DFT results

| compound | space group | system | method | remark | result | expt. |
|---|---|---|---|---|---|---|
| WSSe | - | two-dimensional crystal | SCAN | without LO-TO splitting | highest phonon wavenumber at q = 0 (without LO–TO splitting) 424 cm⁻¹ | - |
| SrCaZr2O6 | P4/mmm | - | PBE | - | formation energy from the elements -3.21 eV/atom | - |
| LaScF6 (lanthanum scandium fluoride) | P2/m | - | PBE | - | mean bond length between the Sc site and its 8 nearest neighbours 2.249 Å | - |
| CuPt-ordered In0.5Ga0.5Sb | - | +1% uniaxial strain along [11-20] | PET-OMat-S (machine-learned potential) | - | strain-induced change in total energy 0.546 meV per atom; axial stress under uniaxial loading (tensile positive) 0.528 GPa | - |
| ordered W0.5Mo0.5O3 | P4cc | +1.5% uniaxial strain along [001] | PBEsol | - | strain-induced change in total energy 1.059 meV per atom; axial stress under uniaxial loading (tensile positive) 1.835 GPa | - |
| ordered Ga0.5Al0.5N | P3m1 | - | GW (G0W0 from PBE) | - | calculated E_gap 4.31 eV | - |
| Ti3CuAl2 intermetallic | P2/m | +2% biaxial strain in the (001) plane, other dimensions held | MACE-MPA-0 (machine-learned potential) | - | strain-induced change in total energy 10.92 meV per atom; mean in-plane stress (negative in compression) 5.339 GPa | - |
| Rb2PdTe2 | Immm | +1.5% biaxial strain in the (001) plane | PET-OMat-S (machine-learned potential) | - | atomic volume 37.2 Å³ per atom | - |
| BaSi2 | R-3m | - | PBEsol | - | formation energy from the elements -0.37 eV/atom | BaSi2 (Pnma): formation enthalpy = -36.6 kcal/mol (298 K) |
| CoRuAl2 intermetallic | Fm-3m | - | PBE | - | crystallographic density D_x 7.029 g/cm³; mean nearest-neighbour distance 2.541 Å; unit-cell parameter a 5.869 Å; mean bond length between the Ru site and its 8 nearest neighbours 2.541 Å | - |
| La2MgTl intermetallic | Fm-3m | - | PBEsol | - | lowest Γ-point phonon frequency excluding acoustic modes (imaginary reported as negative) 77.95 cm⁻¹ | - |
| MoNbAg2Al4 | Pmm2 | -1.6% biaxial strain in the (100) plane | PBE | - | N(E) within ~0.2 eV of E_F 0.608 states/eV per atom | - |
| CoCl2 (cobalt chloride) | - | two-dimensional crystal | HSEsol | - | magnetic moment 1.00 μ_B/atom | - |
| rock-salt SiC | Fm-3m | - | AM05 | doubtful: it includes the strain energy of another functional's geometry | formation energy from the elements 0.37 eV/atom | SiC (3C, F-43m): formation enthalpy = -66.9 kJ/mol, or -0.347 eV/atom (300 K) |
| Cd2AsCl | R3m | +2.4% biaxial strain in the (0001) plane | PBE | without LO-TO splitting | highest phonon wavenumber at q = 0 (without LO–TO splitting) 203 cm⁻¹ | - |
| Sb2S2Te | I4/mmm | - | PBE+D3(BJ) | doubtful | N(E) within ~0.2 eV of E_F 0.126 states/eV per atom | - |
| TaNbO5 (tantalum niobium oxide) | I4mm | - | HSE06@PBE | - | calculated min. direct gap 3.163 eV | - |
| ordered Hf0.5Zr0.5N | P-6m2 | +1% uniaxial strain along [1-100], other dimensions held | PBE | - | N(E) within ~0.2 eV of E_F 0.268 states/eV per atom; strain-induced change in total energy 1.665 meV per atom; axial stress under uniaxial loading (tensile positive) 4.750 GPa | - |
| ZrCu2Cd | Fm-3m | - | PBE | - | elastic constant C44 72.94 GPa; Poisson's ratio (Voigt–Reuss–Hill average) 0.307; polycrystalline longitudinal sound velocity 4.673 km s⁻¹; polycrystalline shear wave velocity 2.467 km s⁻¹; Θ_D (elastic) 322.4 K | - |
| dolomite-type CaB2SnO6 | - | at 4 GPa | PBE | - | atomic volume 11.0 Å³ per atom | CaB2SnO6 (R-3) at ambient pressure: volume = 10.96 Å³/atom (diffraction) |
| ordered Ga0.8Al0.2As | Cm | - | LDA | - | calculated min. direct gap 0.273 eV | Ga0.8Al0.2As (alloy, F-43m): band gap = 1.7 eV (film, host layers of quantum well solar cell) |
| ordered AlP0.5As0.25Sb0.25 | Cm | -3% uniaxial strain along [010] | PET-OMAD-S (machine-learned potential) | - | strain-induced change in total energy 5.653 meV per atom; axial stress under uniaxial loading (tensile positive) -2.596 GPa | - |
| Pb4SSe3 | Pmm2 | - | rev-vdW-DF2 | - | atomic volume 28.7 Å³ per atom | - |
| NiAl7 | P-6m2 | +2.25% biaxial strain in the (0001) plane | PET-OMat-S (machine-learned potential) | - | atomic volume 15.8 Å³ per atom | - |